* antiperovskite Mg3SbN: r²SCANh theoretical Eg (direct) 1.77 eV, theoretical SOC-corrected band gap 1.53 eV, ρ 4.25 g/cm^3 [experiment: Mg3SbN (Pm-3m): smallest direct gap 1.3 eV (film, 295 K, optical absorption onset)]
* TiBiNaO4 [Pca21], (010) face: r²SCAN+rVV10 χ (semilocal DFT) 2.19 eV, E_vac − E_VBM (semilocal DFT) 5.20 eV
* ZnKAs [P4/nmm]: r²SCAN volume per atom 24.2 Å^3/atom [experiment: ZnKAs (P63/mmc): volume 26.43 Å³/atom (diffraction)]
* Al2V2LiC [P63/mmc]: r²SCAN+rVV10 ρ 3.61 g/cm^3, energy above the lowest-energy combination of other phases 99 meV atom⁻¹, crystal binding energy relative to isolated atoms 4.81 eV per atom, electronic DOS g(EF) 0.57 per eV per atom
* InCoW2 [I4/mmm]: r²SCAN theoretical electronic band gap 0.00 eV
* AlGa2N3 [I-4m2]: r²SCAN+rVV10 ρ 5.25 g/cm^3, energy above the lowest-energy combination of other phases 14 meV atom⁻¹, crystal binding energy relative to isolated atoms 5.05 eV per atom
* Hf3Ta2Si3N [P63/mcm], (0001) surface: r²SCAN work function 3.68 eV
* Ru2Ba5O9I2 [P63/mmc]: r²SCAN maximum on-site magnetic moment 1.42 μB, magnetization 0.00 T, energy by which FM order is favored over the best competing order -22 meV per magnetic atom
* GaCu2BTe4 [I-42m]: r²SCAN+rVV10 volume per atom 24.1 Å^3/atom
* ScCuBaSe3 [Cmcm], (011) face: r²SCAN surface energy γ 0.48 J/m2
* Ga28Fe3ZnN32 [P3m1], (0001) face: GGA-PBEsol surface energy γ 2.06 J/m2
* WCoP [Pnma], interstitial H: r²SCAN binding energy of a single interstitial H atom -1.24 eV, change in cell volume induced by one extra hydrogen atom 2.9 Å^3, change in total magnetic moment of the cell on adding one H atom 0.00 μB
* Ti12O25 [Cm]: HSE theoretical electronic band gap 3.91 eV
* Ir2FeLa2 [C2/c]: r²SCAN heat of formation -0.54 eV per atom
* Bi7Se11 [P3m1]: r²SCAN+rVV10 heat of formation -0.39 eV per atom
* OsAsSe [P21/c], (010) face: r²SCAN+rVV10 surface energy γ 1.63 J/m2
* HoReB4 [Pbam]: r²SCAN (remark: 4f moments left out) magnetization M 0.00 Bohr magnetons per atom
* Zn2P [P-3m1]: r²SCAN theoretical electronic band gap 0.00 eV
* Sn2BaTe2 [P-3m1]: r²SCAN+rVV10 magnetization M 0.00 Bohr magnetons per atom
* α-Cu3V2O8 [P-1], (011) surface: r²SCAN+U surface energy γ 0.72 J/m2
* Bi3La2Ba2 [P213]: r²SCAN+rVV10 heat of formation -1.14 eV per atom
* Cu2S3 [C2]: HSE theoretical Eg (direct) 1.54 eV
* Ni2Zr3LiN [Fd-3m]: GGA-PBEsol ρ 6.83 g/cm^3, energy above the lowest-energy combination of other phases 116 meV atom⁻¹, electronic DOS g(EF) 0.53 per eV per atom
* V3Zr2ScN3 [P4/mmm], (001) face: r²SCAN surface energy γ 1.49 J/m2
* MgAl2C2 [P3m1]: r²SCAN theoretical electronic band gap 1.39 eV
* CsC6 [R-3m], (0001) face: r²SCAN+rVV10 surface energy γ 0.32 J/m2
* InRhSm [P-62m]: r²SCAN heat of formation -0.83 eV per atom
* Al2CS [I-42d]: r²SCAN shear modulus 75 GPa, modulus of elasticity 186 GPa
* VMgLiO4 [R-3]: r²SCAN+U volume per atom 13.0 Å^3/atom [experiment: VMgLiO4 (Cmcm): volume 10.80 Å³/atom (293 K, diffraction)]
* Bi2CdS4 [Fd-3m]: r²SCAN+rVV10 hydrogenic donor binding energy 4.9 meV, donor Bohr radius 60.4 Å, ε_static (point-charge screening) 24.3
* Ta6Ir7Ge2As5 [P1]: r²SCAN heat of formation -0.60 eV per atom
* Sn8Ga7Ti20 [Cmcm]: r²SCAN (remark: the magnetic order is undecided) maximum on-site magnetic moment 0.60 μB, magnetization 0.00 T, absolute spin polarisation at the Fermi level 0.00 %, energy by which FM order is favored over the best competing order -8 meV per magnetic atom